First-principles data

Within DFT-r2SCAN, Ca7FeTe8 (P3m1) is found to have a volume of 32 Å³/atom.
Within DFT-r2SCAN, SnIrGd (P-62m, No. 189) is found to have a volume of 21 Å³/atom.
Within r2SCAN+D4, As2O2Cl6 (C2/m, No. 12) is found to have a volume of 26 Å³/atom.
Within DFT-PBE, K2TiF6 (potassium hexafluorotitanate(IV)) (P-3m1, No. 164) is found to have a volume of 16 Å³/atom. When it is measured, the volume is 14.63 Å³/atom (diffraction).
Within DFT-r2SCAN, HfYSi (I4/mmm, No. 139) is found to have a volume of 22 Å³/atom.
Within DFT-r2SCAN, TiAl2MgO6 (R3, No. 146) is found to have a volume of 9 Å³/atom.
NaMnF3 (Pnma) was studied in DFT-r2SCAN, where its volume equals 13 Å³/atom. When it is measured, the volume is 12.76 Å³/atom (diffraction).
Within DFT-r2SCAN, LuPtIn2 (Cmcm) is found to have a volume of 21 Å³/atom.
Pt2KAs2 (P21/m, No. 11) was studied in DFT-r2SCAN, where its volume equals 20 Å³/atom.
Within r2SCAN+rVV10, PtTe2 (Pbca) is found to have a volume of 28 Å³/atom. When PtTe2 (P-3m1) is measured, the volume is 24.43 Å³/atom (diffraction).
ThBaCl6 (P42/m, No. 84) was studied in r2SCAN+rVV10, where its volume equals 35 Å³/atom.
PdSe2Cl6 (C2/c) was studied in r2SCAN+rVV10, where its volume equals 26 Å³/atom. Experiment gives PdSe2Cl6 (C2/c) a volume of 26.91 Å³/atom (diffraction).
VNbB4 (P6/mmm, No. 191) was studied in DFT-r2SCAN, where its volume equals 8 Å³/atom.
ThZrO4 (P2/c) was studied in DFT-HSE06, where its volume equals 14 Å³/atom.
Within DFT-r2SCAN, Ni5SrSi3 (Cmcm, No. 63) is found to have a volume of 14 Å³/atom.
Within DFT-r2SCAN, Co4ThYB4 (P4/mmm, No. 123) is found to have a volume of 12 Å³/atom.
Na2LiSn (R-3m) was studied in DFT-r2SCAN, where its volume equals 25 Å³/atom.
ScHoO2Cl2 (P21/m, No. 11) was studied in r2SCAN+rVV10, where its volume equals 16 Å³/atom.
Within DFT-r2SCAN, RbOH (rubidium hydroxide) (P31, No. 144) is found to have a volume of 15 Å³/atom.
Within r2SCAN+U, FeNiLa2O6 (Pmma, No. 51) is found to have a volume of 12 Å³/atom.
Co5CeAs3 (Cmcm, No. 63) was studied in DFT-PBE, where its volume equals 14 Å³/atom.
Within DFT-r2SCAN, Cu2BiLaS4 (P21, No. 4) is found to have a volume of 21 Å³/atom.
Within DFT-r2SCAN, VAlLiO3 (C2, No. 5) is found to have a volume of 9 Å³/atom.
La2MgAl2 (P4/mbm) was studied in DFT-r2SCAN, where its volume equals 28 Å³/atom.
Within DFT-r2SCAN, LiP (Pna21) is found to have a volume of 16 Å³/atom. Experimentally, LiP (P21/c) has a volume of 15.58 Å³/atom (diffraction).
Co2VLuSb2 (R3m, No. 160) was studied in DFT (LDA), where its volume equals 17 Å³/atom.
BaSb2 (P21/m) was studied in DFT-PBE, where its volume equals 36 Å³/atom. Experimentally, it has a volume of 34.73 Å³/atom (293 K, diffraction).
Within DFT-PBE, NaWF7 (R3m) is found to have a volume of 16 Å³/atom.
Within r2SCAN+U, Ca3FeO5 (Immm) is found to have a volume of 13 Å³/atom.
La2OCl4 (P21/m, No. 11) (non-spin-polarized) was studied in r2SCAN+rVV10, where its volume equals 22 Å³/atom.
V3Mn3O8 (C2/m, No. 12) was studied in DFT-r2SCAN, where its volume equals 11 Å³/atom.
Within r2SCAN+U, IrFeAgBaO6 (R3, No. 146) is found to have a volume of 12 Å³/atom.